Calculated properties

According to PBE0, Sn₅O₆ (P2₁/c, #14) ([001] axis strained uniaxially by +3.6%) has a theoretical direct gap E_g,dir of 3.205 eV.
According to DFT-PBE, ScYN₂ (C2/m, #12) (remark: doubtful: the gap is so narrow that the bands may be crossed or inverted) has a theoretical direct gap E_g,dir of 0.674 eV.
At the DFT-PBE level, Sc₂InAlN₄ (C2/m, #12) (applied [010]–[100] shear of +4.5%) shows a theoretical direct gap E_g,dir of 1.829 eV.
At the DFT-PBE level, ordered AlSe₀.₅S₀.₅ (R3m, #160) (under 4.5 GPa) shows a theoretical direct gap E_g,dir of 2.370 eV.
According to DFT-PBE, GeCTe₄ (C2, #5) (under 1 GPa) (remark: doubtful: the gap is so narrow that the bands may be crossed or inverted) has a theoretical direct gap E_g,dir of 0.393 eV.
According to HSE06@PBE, TlInBi₂F₈ (Cm, #8) has a theoretical direct gap E_g,dir of 4.540 eV.
According to GW (G0W0 from LDA), half-Heusler TiNiGe (F4̄3m, #216) has a theoretical direct gap E_g,dir of 1.914 eV.
At the GW (G0W0 from PBE) level, CsCl-type thallous bromide shows a theoretical direct gap E_g,dir of 3.119 eV. Measurements on it find a smallest direct gap of 3.05 eV (optical).
According to HSE06@PBE, Ge₄N₄OS (Cm, #8) ([010] axis strained uniaxially by +1%) has a theoretical direct gap E_g,dir of 4.146 eV.
At the HSE06@PBE level, ordered In₀.₇₅Ga₀.₂₅P (Amm2, #38) (applied [100]–[010] shear of +3.38%) shows a theoretical direct gap E_g,dir of 1.269 eV. Experimentally, In0.75Ga0.25P (P63mc) has a band gap of 1.6 eV (nanostructure, 10 K, photoluminescence assigned to band-to-band emission).
At the HSE06@PBE level, rock-salt LiCl (Fm-3m) (+2.4% biaxial strain in the (110) plane) shows a theoretical direct gap E_g,dir of 7.543 eV. In experiments on unstrained LiCl (rock salt, Fm-3m), the band gap is 9.4 eV (mostly low-temperature values).
According to DFT-PBE, InGaPAs (R3m) (+1.5% biaxial strain in the (0001) plane, other dimensions held) (remark: doubtful: the gap is so narrow that the bands may be crossed or inverted) has a theoretical direct gap E_g,dir of 0.102 eV.
According to LDA (VWN), a free-standing 2D crystal of VReS₄ (+2% equibiaxial in-plane strain) has a theoretical direct gap E_g,dir of 1.152 eV.
According to DFT-HSE06, Sc₂GaAlO₆ (Cm, #8) has a theoretical direct gap E_g,dir of 4.663 eV.
According to DFT-PBE, BaSr₂MgSi₂O₈ (P3̄m1, #164) has a theoretical direct gap E_g,dir of 4.961 eV.
According to GW (G0W0 from PBE), wurtzite aluminium antimonide (P6₃mc, #186) has a theoretical direct gap E_g,dir of 1.733 eV. When AlSb (zincblende, F-43m) is measured, the smallest direct gap is 2.3 eV (0 K, at zone centre).
According to GLLB-SC, Sc₂O₃ (scandium(III) oxide) (R3m, #160) (+1% axial strain along [11̄00] at fixed cross-section) has a theoretical direct gap E_g,dir of 6.426 eV. In the lab, unstrained Sc2O3 (Ia-3) shows a band gap of 5.7 eV.
At the HSE06@PBE level, YGa₂AlN₄ (Pm, #6) shows a theoretical direct gap E_g,dir of 3.051 eV.
At the DFT (LDA) level, a free-standing 2D crystal of GeBiSbS₄ shows a theoretical direct gap E_g,dir of 0.966 eV.
According to GW (G0W0 from PBE), BiTaO4 (Cmmm) (started as Cmmm) has a theoretical direct gap E_g,dir of 2.762 eV. When BiTaO4 (P-1) is measured, the band gap is 2.77 eV (powder, UV-visible diffuse reflectance).
At the HSE06@PBE level, ordered ZnS₀.₆₂₅Se₀.₃₇₅ (P3m1, #156) shows a theoretical direct gap E_g,dir of 2.635 eV.
At the DFT-PBEsol level, InGa2AlO6 (R3) (+1.5% uniaxial strain along [0001]) shows a theoretical direct gap E_g,dir of 2.671 eV.
At the PBE0@PBE level, Ga₂AlN₃ (Cc, #9) ((001)-plane biaxial strain: -1%) shows a theoretical direct gap E_g,dir of 4.341 eV. When Ga2AlN3 (alloy, P63mc) is measured, the band gap is 4.09 eV (film, photoluminescence peak).
According to PBE0@PBE, MoTe4Br (P-1) (at 4 GPa) has a theoretical direct gap E_g,dir of 1.634 eV.